First-principles data

compound; symmetry; case; theory; remark; result; experimental value
α-quartz germania; -; -; DFT-PBE; -; "C33 94.24 GPa; C44 33.21 GPa; isotropic Poisson ratio (VRH) 0.217; speed of sound (longitudinal, polycrystalline) 4.196 km s⁻¹; polycrystalline shear wave velocity 2.523 km s⁻¹; Debye temperature (elastic) 341.8 K"; "C33 118 GPa (single crystal, Brillouin scattering), C44 38.6 GPa (single crystal, Brillouin scattering), longitudinal speed of sound 4.1 km/s (α-quartz, polycrystal), transverse speed of sound 2.55 km/s (α-quartz, polycrystal); GeO2 (amorphous): Poisson's ratio 0.21; GeO2 (tetragonal, P42/mnm): Debye temperature 870 K"
SbTe4; P4/mcc; -; DFT-PBEsol; doubtful; near-Fermi-level density of states (DOS, window half-width ≈ 0.2 eV) 0.349 states/eV per atom; -
NbW; Cmmm; -; optB88-vdW; -; atomic volume 17.0 A^3/atom; -
Ag3Bi2SbS6; P-3m1; P = 1.5 GPa; RPBE+D3; -; calculated minimum direct band gap 0.826 eV; -
Sn2W2S4Te3Se; -; two-dimensional crystal; DFT (LDA); -; near-Fermi-level density of states (DOS, window half-width ≈ 0.2 eV) 0.366 states/eV per atom; -
Al3B5As8; Pm; -; DFT-PBEsol; -; near-Fermi-level density of states (DOS, window half-width ≈ 0.4 eV) 0.208 states/eV per atom; -
rutile hafnia; -; -; DFT (r2SCAN); -; "polycrystalline shear modulus in the Voigt-Reuss-Hill approximation 112.0 GPa; E_Hill 290.0 GPa; C11 294.6 GPa; C12 208.1 GPa; C13 160.6 GPa"; "HfO2 (P21/c): shear modulus 109.2 GPa (powder, sonic resonance at room temperature); HfO2 (monoclinic, P21/c): Young's modulus 246 GPa (ceramic, 298 K)"
Sr3SSe2; P-6m2; on the lattice of Ca3SSe2; PET-OMat-S+D3(BJ) (machine-learned potential); -; bulk modulus B 92 GPa; -
Ni3Pd; Fm-3m; P = 4 GPa; DFT (r2SCAN); -; "near-Fermi-level density of states (DOS, window half-width ≈ 0.2 eV) 1.006 states/eV per atom; spin polarization near the Fermi level -74.06 %; largest atomic spin magnetic moment 0.780 μB"; -
Ga4Te2SeS; P3m1; -; r2SCAN+D3(BJ); -; CBM effective mass 0.13 m0; -
InGa2AlO6; R3; -1% biaxial strain in the (0001) plane; DFT-PBE; -; calculated bandgap energy 2.54 eV; -
manganese aluminum boride MAB phase; Cmmm; ferromagnetically ordered; DFT (r2SCAN); -; net magnetization 0.18 Bohr magnetons per atom; -